DFT results

* La2IrAgAl (P21/m): r²SCAN iridium electric field gradient (V_zz) -30.1 ×10²¹ V/m², (V_xx − V_yy)/V_zz at the Ir site 0.84, size of the Ir NMR quadrupolar coupling C_Q 594 MHz, highest pure quadrupole resonance frequency of iridium 330 MHz
* tetragonal CsOsO₄ (#88): r²SCAN size of the Os NMR quadrupolar coupling C_Q 266 MHz, highest pure quadrupole resonance frequency of osmium 133 MHz
* alpha-GeTe (R3m): r²SCAN, Reuss's bound, as under hydrostatic pressure bulk modulus B 28 GPa [expt.: bulk modulus = 36.7 GPa (resonant ultrasound spectroscopy at room temperature)]
* tetragonal AlPSe₄ (#112), valence-band holes: HSE06+SOC Seebeck coefficient at 900 K and a carrier concentration of 1e+18 cm⁻³ 691 μV K⁻¹, Seebeck coefficient at 900 K and a carrier concentration of 1e+19 cm⁻³ 493 μV K⁻¹, Seebeck coefficient at 900 K and a carrier concentration of 1e+20 cm⁻³ 302 μV K⁻¹, Seebeck coefficient at 900 K and a carrier concentration of 1e+21 cm⁻³ 143 μV K⁻¹
* monoclinic ZrO₂, Ca_Zr–N_O complex: HSE06 (remark: the host may rearrange around Ca_Zr(0); the host may rearrange around N_O(+3)) pairing energy for (Ca_Zr-N_O)⁺³ formed from Ca_Zr⁰ + N_O⁺³ (isolated defects minus complex) 2.62 eV
* monoclinic K₂Ce₂HfS₆ (#12): r²SCAN+rVV10 shifted to the HSE06 gap n(0) 2.05, electronic part of the relative permittivity (ε_el) 4.22, optical constant n at 589 nm 2.12, long-wavelength birefringence 0.155, optical birefringence at 589 nm 0.185, reciprocal dispersive power 18
* hexagonal CaIn₂P₂ (#194), electron carriers: HSE06+SOC (S²σ/τ)_max at T = 300 K subject to abs(S) ≥ 100 μV/K 6.7 ×10¹⁰ W/(m K² s)
* tetragonal Fe₆RhPt (#123): r²SCAN+SOC magnetic anisotropy energy (MAE) -0.24 meV per magnetic atom
* tetragonal BaLaPt₂ (#123): r²SCAN platinum electric field gradient (V_zz) -6.44 ×10²¹ V/m², (V_xx − V_yy)/V_zz at the Pt site 0.00
* Y3Mg3Ir2Cu (P-62m), 193Ir Mössbauer spectrum: r²SCAN Ir quadrupole splitting 2.46 mm/s, iridium electric field gradient (V_zz) 15.9 ×10²¹ V/m², (V_xx − V_yy)/V_zz at the Ir site 0.00
* monoclinic KHgBC₃N₃Cl (#14): r²SCAN size of the Hg NMR quadrupolar coupling C_Q 649 MHz, highest pure quadrupole resonance frequency of mercury 325 MHz, boron electric field gradient (V_zz) 0.088 ×10²¹ V/m², (V_xx − V_yy)/V_zz at the B site 0.49, size of the B NMR quadrupolar coupling C_Q 0.086 MHz, highest pure quadrupole resonance frequency of boron 0.045 MHz
* monoclinic Zr₅TiNi₆ (#12): r²SCAN formation energy from the elements -0.40 eV/atom
* cotunnite HfO₂, F_O defect, Wyckoff 4c, x = 0.48, y = 0.25, z = 0.84, in the chemical potential limit that most favors the defect: r²SCAN with HSE06 band edges (remark: further charges may be stable) defect formation energy at mid-gap -1.39 eV
* tetragonal Hf₂CoRh (#123): r²SCAN+SOC rhodium orbital moment m_orb for S ∥ a 0.014 Bohr magnetons
* a-Ba₀.₈La₀.₂O₁.₁ on Si: r²SCAN with hybrid band edges (remark: a learned potential made the glass; this method failed its lab check) conduction band discontinuity (insulator relative to the semiconductor) 1.296 eV
* B-Ta₂O₅, Re_Ta defect, growth conditions giving the lowest defect formation energy: r²SCAN with HSE06 band edges formation energy E_f of the defect with charge +2 for a Fermi level at the top of the valence band -4.54 eV, formation energy E_f of the defect with charge +1 for a Fermi level at the top of the valence band -1.96 eV, formation energy E_f of the defect with charge 0 for a Fermi level at the top of the valence band 0.97 eV, formation energy E_f of the defect with charge -1 for a Fermi level at the top of the valence band 4.11 eV, formation energy E_f of the defect with charge -2 for a Fermi level at the top of the valence band 8.36 eV, formation energy E_f of the defect with charge -3 for a Fermi level at the top of the valence band 12.79 eV
* orthorhombic Sr₃AlGe₂ (#62): r²SCAN average volume per atom 30.4 Å³/atom
* trigonal KNiIO₆ (#149), valence-band holes: HSE06+SOC (remark: The holes are so heavy that they may hop rather than move in bands, which the calculation assumes) Seebeck coefficient at 900 K and a carrier concentration of 1e+18 cm⁻³ 916 μV K⁻¹, Seebeck coefficient at 900 K and a carrier concentration of 1e+19 cm⁻³ 717 μV K⁻¹, Seebeck coefficient at 900 K and a carrier concentration of 1e+20 cm⁻³ 519 μV K⁻¹, Seebeck coefficient at 900 K and a carrier concentration of 1e+21 cm⁻³ 319 μV K⁻¹
* tetragonal Ag₂CuInS₄ (#82): r²SCAN 1D u_rms(Ag) at 298 K 0.153 angstrom, 1D u_rms(Cu) at 298 K 0.132 angstrom, 1D u_rms(In) at 298 K 0.131 angstrom, 1D u_rms(S) at 298 K 0.128 angstrom
* tetragonal TiCo₂Pt (#123): r²SCAN bulk modulus B 199 GPa
* cubic CuAlCr₄Te₈ (#216), v_Cr⁰ defect, Cr-rich chemical potentials: r²SCAN+rVV10 ΔE_f without atomic relaxation 2.47 eV
* triclinic Li₈Nb₂O₉ (#2), v_O defect, crystallographic site 2i, (x, y, z) = (0.42, 0.36, 0.06): r²SCAN with HSE06 band edges (remark: further charges may be stable) (+2/+1) charge transition level below the CBM 1.08 eV, (+1/0) charge transition level below the CBM 0.54 eV
* ScPSe3S (P-1), S vacancy: r²SCAN+rVV10 with HSE06 band edges (remark: further charges may be stable) PL band width W(300 K) for electron capture by the +1 state 0.42 eV
* cubic Ca₁₆Si₁₇N₃₄ (#216): HSE06 calculated band-gap energy 0.11 eV
* kieserite (MgSO₄·H₂O), v_H defect: r²SCAN with HSE06 band edges number of unpaired electrons per defect of charge +1 0.00
* rhombohedral Ti₄RhIr₂ (#166): r²SCAN iridium electric field gradient (V_zz) 2.70 ×10²¹ V/m², (V_xx − V_yy)/V_zz at the Ir site 0.00, size of the Ir NMR quadrupolar coupling C_Q 53.2 MHz, highest pure quadrupole resonance frequency of iridium 26.6 MHz
* orthorhombic Mn₃Rh₅ (#38): r²SCAN+SOC MAE per unit volume 0.27 MJ/m³, magnetic anisotropy energy (MAE) 0.062 meV per magnetic atom, magnetocrystalline anisotropy field μ₀H_A 1.9 T
* Sr5PtAg (P21/m): r²SCAN platinum electric field gradient (V_zz) 4.70 ×10²¹ V/m², (V_xx − V_yy)/V_zz at the Pt site 0.71
* Sc6FeIr5 (Immm): r²SCAN calculated band-gap energy 0.00 eV
* tetragonal HfNbMn₂ (#123): r²SCAN+SOC manganese orbital moment m_orb for S ∥ c -0.013 Bohr magnetons
* Sr5Si2N6 (C2/c), electrons: HSE06+SOC peak τ-scaled power factor σS²/τ at 900 K 12 ×10¹⁰ W/(m K² s)
* orthorhombic Sc₆Co₅Pt (#65): r²SCAN+SOC MAE per unit volume 0.53 MJ/m³, magnetic anisotropy energy (MAE) 0.13 meV per magnetic atom